ordered Hf0.25Ti0.75S2 (I-42m, tetragonal) | AM05 (remark: doubtful: the gap is so narrow that the bands may be inverted) | harmonic average of the effective mass of holes over crystal directions: 0.340 m0
Ga2NP (P3m1), -1.5% biaxial strain in the (0001) plane | WC | N(E) within ~0.2 eV of EF: 0.088 states/eV per atom
AgCu4As3S4 (Pm, monoclinic) | GGA-PBE | cell volume per atom: 20.2 Å^3/atom
Zr2GeSiO8 (Pmmm, orthorhombic) | GGA-PBE | E_form: -2.62 eV/atom
Ni2Ge (Pnma, orthorhombic), ε_biax = +1.5% in the (010) plane | CHGNet 0.3.0 (machine-learned potential) | energy relative to the unstrained structure: 1.473 meV atom⁻¹ | average in-plane stress (tensile positive): 1.381 GPa
Y2Sc2AlN5 (Cm, monoclinic) | LAK (remark: doubtful: it includes the strain energy of another functional's geometry) | E_form: -1.67 eV/atom
MoRe2O9 (P4/mmm) | WC (remark: doubtful: it includes the strain energy of another functional's geometry) | E_form: -1.80 eV/atom
ordered Hg0.5Zn0.5S (R3m, rhombohedral) | PBE+D3(BJ) | cell volume per atom: 22.5 Å^3/atom
InAlO3 (I4/mcm, tetragonal) | LDA (remark: doubtful) | harmonic average of the effective mass of holes over crystal directions: 2.393 m0
Fe2Sb (P4/nmm, tetragonal) | r²SCAN | N(E) within ~0.2 eV of EF: 0.454 states/eV per atom | spin polarization P close to the Fermi level: -23.69 % | largest local magnetic moment (spin contribution): 2.853 μB
BaI2 (P-3m1) | PBE+D3(BJ) | density ρ: 4.318 g/cm³ | average nearest-neighbor distance: 3.439 Å | lattice parameter along the a axis: 5.102 Å | unit-cell parameter c: 6.673 Å | min. NN distance for Ba: 3.439 Å; vs measured: BaI2 (orthorhombic, Pnma): density = 5.236 g/cm³
PbSb2O6-type SrSb2O6 (P-31m), -1.5% biaxial strain in the (0001) plane | CHGNet 0.3.0 (machine-learned potential) | cell volume per atom: 14.7 Å^3/atom; vs measured: unstrained SrSb2O6 (P-31m): volume = 14.35 Å³/atom (294 K, diffraction)
ordered Ga0.5Al0.5Bi (P3m1, trigonal) | r²SCAN | incompressibility: 44 GPa
Mg2SnGeO6 (R3, rhombohedral) | GGA-PBE | lattice parameter along the a axis: 5.180 Å | unit-cell parameter c: 14.02 Å | density ρ: 5.137 g/cm³ | average nearest-neighbor distance: 1.978 Å | shortest Mg–neighbor distance in the first coordination shell: 2.035 Å | d_max from Mg to its first coordination shell: 2.242 Å
Pt2NiCu9 (P4/mmm, tetragonal) | LDA (remark: doubtful) | N(E) within ~0.4 eV of EF: 0.456 states/eV per atom
Ge3Se2S4 (P-1, triclinic) | r2SCAN+D3(BJ) (remark: doubtful) | CBM effective mass: 0.34 m0
Ni2Se3O8 (C2/c) | PBE+U | largest local magnetic moment (spin contribution): 1.800 μB
SnSi6Ge7 (C2, monoclinic), ε_biax = -0.5% in the (100) plane | GGA-PBEsol | energy relative to the unstrained structure: 0.519 meV atom⁻¹ | average in-plane stress (tensile positive): -0.757 GPa
Na2LiGdGa8 (P6/mmm, hexagonal) | PBE+U | cell volume per atom: 21.0 Å^3/atom
18R-ZnS (R3m), -0.5% uniaxial strain along [0001] | GGA-PBEsol | lattice parameter along the a axis: 3.792 Å | unit-cell parameter c: 55.48 Å | density ρ: 4.215 g/cm³ | average nearest-neighbor distance: 2.317 Å | shortest Zn–neighbor distance in the first coordination shell: 2.315 Å | d_max from Zn to its first coordination shell: 2.321 Å; vs measured: unstrained ZnS (15R, R3m): a = 3.82, c = 46.8 Å (hexagonal axes); unstrained ZnS (phase not stated): density = 4.09 g/cm³ (298 K, CVD)
VBrCl (Cm, monoclinic), under uniaxial strain of -1% in the [100] direction | MACE-MPA-0+D3(BJ) (machine-learned potential) (remark: doubtful) | energy relative to the unstrained structure: 0.461 meV atom⁻¹ | uniaxial tensile stress (negative in compression): -0.634 GPa
SmY2Fe2Co7 (R-3m) | GGA-PBE | E_form: -0.15 eV/atom
Ga2Al2Sb3P (P3m1), +3% biaxial strain in the (0001) plane | GGA-PBEsol | cell volume per atom: 27.8 Å^3/atom
Ga3LuO6 (Cm) | PBE+D3 | lowest optical phonon frequency at Γ (imaginary shown as negative): 73.21 cm⁻¹
W2In2BC (Amm2, orthorhombic) | GGA-PBEsol | cell volume per atom: 14.5 Å^3/atom
zinc-blende GaAs (F-43m) | RPBE (remark: without LO-TO splitting) | highest optical phonon frequency at Γ: 248 cm⁻¹; vs measured: highest zone-centre phonon = 268.2 cm⁻¹ (far-infrared ellipsometry)
RbNa5S6 (Amm2, orthorhombic), ε_biax = -1.5% in the (010) plane | PET-OMat-S+D3(BJ) (machine-learned potential) | energy relative to the unstrained structure: 1.422 meV atom⁻¹ | average in-plane stress (tensile positive): -0.666 GPa
Li4NH (I41/a, tetragonal), ε_biax = -1% in the (100) plane | revPBE+D3(BJ) | CBM effective mass: 0.66 m0
SrRuO3 (Imma, orthorhombic) | GGA-PBE | N(E) within ~0.2 eV of EF: 0.389 states/eV per atom | spin polarization P close to the Fermi level: -52.47 %
RuCo3GeSi3 (R3, rhombohedral), ε_biax = +1.5% in the (0001) plane | GGA-PBEsol | magnetic moment per atom: 0.10 μ_B/atom
VCoB2 (I-4m2), at 2.5 GPa | r²SCAN | N(E) within ~0.2 eV of EF: 0.431 states/eV per atom
BaBeTe2 (R-3m, rhombohedral) | MACE-MPA-0 (machine-learned potential) | E_form: -0.59 eV/atom